YNiSb (F-43m) (-2.4% biaxial strain in the (001) plane) was studied in PBEsol, where its cell volume per atom equals 20 Å^3/atom. Experiment gives unstrained YNiSb (F-43m) a volume of 20.96 Å³/atom (diffraction).